compound  symmetry  case  method  mean atomic volume [Å³ per atom]  lab value
SrCaSi  Pnma  ε_biax = +2% in the (001) plane  GGA-PBEsol  30.0  unstrained SrCaSi (Pnma): volume 30.63 Å³/atom (diffraction)
In2AlNSb2  I-4m2  -3% biaxial strain in the (001) plane  LAK  26.3  -
MnCo2Ni  P4mm  -  GGA-PBE  10.9  -
Mn2AlP2  Cmmm  -  GGA-PBE  15.7  -